Computed values

PET-OMAD-S (machine-learned potential) run on K4Mg4SbP3 (space group I4mm) finished: Hill shear modulus = 17.74 GPa, modulus of elasticity (Hill average) = 43.67 GPa, maximum zone-centre vibrational frequency of the computational cell = 328.7 cm^-1, mixing energy relative to KMgSb and KMgP in the P4/nmm structure = 16.07 meV atom⁻¹, ν_VRH = 0.231, speed of sound (longitudinal, polycrystalline) = 4.535 km s⁻¹
PET-OMat-S (machine-learned potential) run on MoVC (space group P3m1) (remark: without LO-TO splitting) finished: top zone-centre optical mode = 652 cm^-1
PBE run on rhombohedral GeTe, -2% biaxial strain in the (0001) plane finished: V/N = 27.4 A^3/atom; vs observed: unstrained GeTe (Fm-3m): volume = 26.81 Å³/atom (diffraction)
WC run on gamma-TiAl, at 20 GPa finished: near-Fermi-level density of states (DOS, window half-width ≈ 0.2 eV) = 0.833 states/eV per atom, Fermi-surface average of vF = 3.975 10⁵ m/s, directionally averaged bare plasma frequency = 5.442 eV, ωp (basal plane) = 5.604 eV, free-carrier plasma energy in the c direction = 5.100 eV, orientation-averaged ρλ product = 7.688 10⁻¹⁶ Ω m²
RPBE+SOC run on MgHgS2 (space group P-4m2), -3% uniaxial strain along [001], other dimensions held finished: computed band gap = 1.40 eV
LDA run on zinc-blende AlP (space group F-43m) finished: CBM effective mass = 0.31 mₑ
PBEsol run on orthorhombic In1 N4 Sc2 Y1 (space group Cmmm) (remark: without LO-TO splitting) finished: top zone-centre optical mode = 623 cm^-1
PW91 run on 2H-Si finished: V/N = 20.5 A^3/atom; vs observed: Si (Fd-3m): volume = 20.02 Å³/atom (diffraction)